ordered Sc₀.₅In₀.₅N [Pmmm]; DFT-PBEsol (remark: doubtful); static dielectric constant: 44
MgNi₂Al [P4/mmm]; DFT (r2SCAN); N(E) within ~0.2 eV of E_F: 0.527 states/eV per atom; average Fermi velocity: 5.250 10⁵ m/s; Voigt–Reuss–Hill shear modulus: 60.99 GPa; Hill Young's modulus E_H: 159.0 GPa; second-order elastic constant C11: 259.5 GPa; second-order elastic constant C12: 30.95 GPa
CdHfN2 [I-42d], on the lattice of ZnHfN2; DFT (r2SCAN); avg. NN distance r_NN: 2.024 angstrom; average distance from the Cd site to its 4 nearest neighbors: 2.140 angstrom
NbTiCN [R3m]; DFT-PBEsol; lowest q = 0 optical phonon frequency ν_opt (minus sign if imaginary): 184.1 cm-1
Y2Pt2Te [P-6m2], on the lattice of Y2Ni2Te; DFT (r2SCAN) (remark: doubtful); basal-plane ρ_e-ph at 300 K: 78.02 micro-ohm cm; c-axis resistivity due to electron-phonon scattering at 300 K: 429.5 micro-ohm cm; λ_e-ph: 0.417; 300 K electron mean free path: 5.163 nm
GaAl₂N₂P [P3m1], uniaxial strain ε = -0.75% along [112̄0]; DFT (LDA); N(E) within ~0.2 eV of E_F: 0.093 states/eV per atom; strain-induced change in total energy: 0.439 meV atom⁻¹; longitudinal stress in uniaxial tension (+) or compression (−): -1.323 GPa
ScHfRuNi [F4̄3m]; hybrid DFT (HSE06); N(E) within ~0.2 eV of E_F: 0.555 states/eV per atom; average Fermi velocity: 5.470 10⁵ m/s
SrSiN₂ [I4̄2d]; AFQMC; cohesion energy: 5.351 eV atom⁻¹
Sr₂NiP [Amm2]; DFT (r2SCAN); cell volume per atom: 25 Å^3/atom
Mg₂Zr₃TiO₁₀ [Cm]; DFT (r2SCAN) (remark: doubtful); average electron effective mass: 5.12 m_e
Sr₃Ca₃SnS₈ [R3̄m]; DFT (LDA) (remark: doubtful: it includes the strain energy of another functional's geometry); formation energy: -1.9 eV atom⁻¹
Mg₆SiO₈ [Fm3̄m]; PET-OMat-S (machine-learned potential); speed of sound (longitudinal, polycrystalline): 9.179 km s⁻¹; polycrystalline transverse sound velocity: 5.606 km s⁻¹; Debye temperature Θ_D from the average sound velocity: 858.1 K
Zr₂Si [I4/mcm], ε_biax = +1.6% in the (001) plane; hybrid DFT (HSE06); cell volume per atom: 20 Å^3/atom; vs experimental value: unstrained Zr2Si (I4/mcm): volume = 19.29 Å³/atom (diffraction)
Sc₂RuNi [Fm3̄m]; DFT (r2SCAN); N(E) within ~0.2 eV of E_F: 0.409 states/eV per atom; average Fermi velocity: 4.515 10⁵ m/s; Voigt–Reuss–Hill shear modulus: 61.48 GPa; Hill Young's modulus E_H: 160.4 GPa; second-order elastic constant C11: 218.8 GPa; second-order elastic constant C12: 95.77 GPa
PdNi₂Al [P4/mmm]; BLYP; N(E) within ~0.2 eV of E_F: 0.916 states/eV per atom; average Fermi velocity: 2.554 10⁵ m/s; spin polarisation near the Fermi level: -49.60 %; maximum site-projected spin moment: 0.310 Bohr magnetons
K2TlCl3 [Immm]; DFT (r2SCAN); calculated band gap E_g: 4.4 eV